DFT results

Q: What does mBEEF give for IrPtNiGa (space group P4/nmm)?
A: The calculated electronic band gap is 0.00 eV.

Task: estimate the HSE06 result for SrAg4Ge3 (space group P4/mmm).
Answer: calculated electronic band gap 0.00 eV

Task: estimate the HSE06 result for InBSbAs (space group Pmm2).
Answer: calculated electronic band gap 0.00 eV

Q: What does LDA give for TiNb2CrN4 (space group R3m)?
A: The calculated electronic band gap is 0.00 eV.

Task: estimate the r2SCANh result for Ag2ZnSiSSe3 (space group Cm) (Cm order with 67% unlike pairs).
Answer: calculated electronic band gap 1.55 eV

Task: estimate the PBE0 result for Cs3Na3Bi2 (space group P3m1).
Answer: calculated electronic band gap 0.78 eV

Q: What does vdW-DF-cx give for Sc2Ta2BC2 (space group P1)?
A: The calculated electronic band gap is 0.00 eV.

Task: estimate the B3PW91 result for strontium orthogermanate (space group Cmce) (cell parameters taken from Sr2SnO4).
Answer: calculated electronic band gap 3.80 eV

Task: estimate the HSE06+D3(BJ) result for SnPt3S3Se5 (space group Pm).
Answer: calculated electronic band gap 0.82 eV

Task: estimate the r2SCAN+D3(BJ) result for C14H8Se2 (space group P21/c) (under an applied pressure of 3 GPa).
Answer: calculated electronic band gap 2.36 eV

Q: What does M06-SX give for InGa5Te3Se3 (space group Cm) ((001) plane strained biaxially by +1%)?
A: The calculated electronic band gap is 1.81 eV.

Task: estimate the r2SCAN result for NaAu3ZrSe2S2 (space group Cmm2).
Answer: calculated electronic band gap 0.37 eV

Q: What does HSE06 give for SrCu2SiS4 (space group P-42c)?
A: The calculated electronic band gap is 1.96 eV.
Measurements on SrCu2SiS4 (trigonal) find a band gap of 3.4 eV.

Task: estimate the PBEsol+DMFT result for VPtSSe3 (space group P3m1).
Answer: calculated electronic band gap 0.00 eV

Q: What does ωB97X give for krypton (space group Fm-3m)?
A: The calculated electronic band gap is 12.92 eV.
In experiments on Kr (solid, Fm-3m), the band gap is 11.7 eV.

Task: estimate the PBEsol result for CdGePSb (space group P1) (P1-type order, 58% pairs of dissimilar atoms).
Answer: calculated electronic band gap 0.00 eV

Q: What does HSE06 give for NiPt (space group P2/m) (uniaxial strain ε = +1% along [001])?
A: The calculated electronic band gap is 0.00 eV.
Experimentally, unstrained Pt0.5Ni0.5 (alloy, disordered fcc, Fm-3m) has a band gap of 0 eV (a metal, no gap).

Q: What does BEEF-vdW give for foordite (tin niobate)?
A: The calculated electronic band gap is 1.79 eV.
Measurements on it find an optical gap of 2.33 eV (roughly, with about 2.45 eV in most powders from a flux, at an unstated temperature, by diffuse reflectance).

Task: estimate the rVV10 result for C20H46N2O2Zn2 (space group P-1) (remark: doubtful: the cell isn't fully relaxed).
Answer: calculated electronic band gap 3.66 eV

Task: estimate the HSE12 result for C4H16B5NO11 (space group P1) ((001) plane strained biaxially by -1.5%).
Answer: calculated electronic band gap 7.75 eV

Q: What does BLYP give for MoFe2Pt3 (space group P4/mmm)?
A: The calculated electronic band gap is 0.00 eV.

Q: What does r2SCAN+rVV10 give for Ag8Ge (space group I4/mmm)?
A: The calculated electronic band gap is 0.00 eV.

Q: What does HSE06 give for Cd2HgZn2Te5 (space group I-4m2) (cell parameters taken from Mg2HgZn2Te5)?
A: The calculated electronic band gap is 1.48 eV.

Task: estimate the LDA+U result for Sr4Cu4AsPBi2 (space group P-6m2).
Answer: calculated electronic band gap 0.00 eV